At the PBEsol level, CSi₃ [Pm] shows a cell parameter a of 6.114 angstrom, a b-axis length of 3.315 angstrom and a c of 8.683 angstrom.
At the PBEsol level, In₂GeSiO₇ [Cm] shows a cell parameter a of 6.599 angstrom, a b-axis length of 8.769 angstrom and a c of 4.848 angstrom.
According to PBEsol, NaFeAs [P4/nmm] has a cell parameter a of 3.867 angstrom, a c of 6.847 angstrom, a mass per unit volume of 4.987 g/cm^3, an average nearest-neighbor distance of 2.526 angstrom and a shortest interatomic distance of 2.313 angstrom. Experiment gives it a = 3.949, c = 7.04 Å (tetragonal, powder, diffraction).
According to PBEsol, bismuth-site lead in a sheet of BiOBr (1 out of 8) has a cell parameter a of 3.890 angstrom, a height difference Δz between the highest and lowest atoms of 5.697 angstrom, a doped-site bond distance d_avg, averaged over the 4 nearest neighbours of 2.385 angstrom and an areal strain based on area per atom of -0.089 %.
At the PBE+D3(BJ) level, tellurium-site iodine (site 2 of 3) in ordered WSe₁.₂₅Te₀.₇₅ [P3m1] (1 out of 9) shows a cell parameter a of 3.351 angstrom, a c of 26.26 angstrom and an atomic volume change ΔΩ/Ω_0 of -0.160 %.
According to PBEsol, LaPdCu₄ [R3m] has a cell parameter a of 4.963 angstrom and a c of 13.13 angstrom.
According to PBE, F substituting for O in Sr2MgReO6 [Fm-3m] (1 in 24) has a cell parameter a of 7.973 angstrom, a doped-site bond distance d_avg, averaged over the 2 nearest neighbours of 2.075 angstrom and an atomic volume change ΔΩ/Ω_0 of 0.629 %.
According to PBE, ordered GaP₀.₂As₀.₄Sb₀.₄ [Imm2] has a cell parameter a of 4.168 angstrom, a b-axis length of 20.88 angstrom, a c of 5.854 angstrom, a mass per unit volume of 5.039 g/cm^3, an average nearest-neighbor distance of 2.487 angstrom and a shortest interatomic distance of 2.404 angstrom.
According to PBE+D3(BJ), HfSTe [P3m1] has a cell parameter a of 3.734 angstrom, a c of 6.241 angstrom, a mass per unit volume of 7.452 g/cm^3, an average nearest-neighbor distance of 2.647 angstrom and a mean interlayer distance of 6.241 angstrom.
At the PBE level, ordered Hf₀.₇₅Zr₀.₂₅N [Cm] shows a cell parameter a of 6.335 angstrom, a b-axis length of 10.93 angstrom and a c of 3.167 angstrom.
At the PBE+D3(BJ) level, ordered W₀.₅Mo₀.₅S₁.₅Se₀.₅ [Pm] shows a cell parameter a of 5.515 angstrom, a b-axis length of 3.185 angstrom, a c of 6.388 angstrom, a mass per unit volume of 7.028 g/cm^3, an average nearest-neighbor distance of 2.423 angstrom and a β angle of the conventional unit cell of 106.6 degrees.
At the PBE level, TiSi [Cmmm] shows a cell parameter a of 3.657 angstrom, a b-axis length of 4.181 angstrom, a c of 3.811 angstrom, a mass per unit volume of 4.329 g/cm^3, an average nearest-neighbor distance of 2.641 angstrom and a shortest interatomic distance of 2.641 angstrom. As measured, TiSi (orthorhombic, Pnma) has a density of 4.24 g/cm³.